First-principles data

When WSSe (alloy, P63/mmc) is measured, the optical gap is 1.77 eV (1 layer, micro-photoluminescence peak). WSSe (P-6m2, #187) was studied in GW (G0W0@PBEsol), where its calculated minimum vertical band gap equals 1.452 eV.
Within HSE06@PBE, indium(II) chloride (Pnna, #52) is found to have a calculated minimum vertical band gap of 3.473 eV.